HSE06 run on FrAu2As (space group P21/m), Si substituting for As, 1 in 8 (remark: doubtful: the cell isn't fully relaxed) finished: calculated maximum bandgap in the neighbourhood of the Fermi energy = 1.006 eV, calculated gap between the highest occupied and lowest unoccupied levels = 0.000 eV
revM06 run on AgAlS₂ (silver aluminum disulfide) (space group R3̄m), point defect Cu(Ag), 25% Cu finished: calculated maximum bandgap in the neighbourhood of the Fermi energy = 4.072 eV, calculated gap between the highest occupied and lowest unoccupied levels = 4.072 eV [experiment: AgAlS2 (I-42d): band gap 3.19 eV (the energy of the direct band-edge exciton, at 300 K, by thermoreflectance spectroscopy, on a single crystal)]
HSE06 run on BaSr₃Zr₄O₁₂ (barium strontium zirconium oxide) (space group Pm) finished: calculated maximum bandgap in the neighbourhood of the Fermi energy = 5.126 eV, calculated gap between the highest occupied and lowest unoccupied levels = 5.126 eV
HSE06 run on SrCaGe (strontium calcium germanide) (space group P4/nmm), point defect In(Ca), 1 in 8 (remark: doubtful) finished: calculated maximum bandgap in the neighbourhood of the Fermi energy = 0.339 eV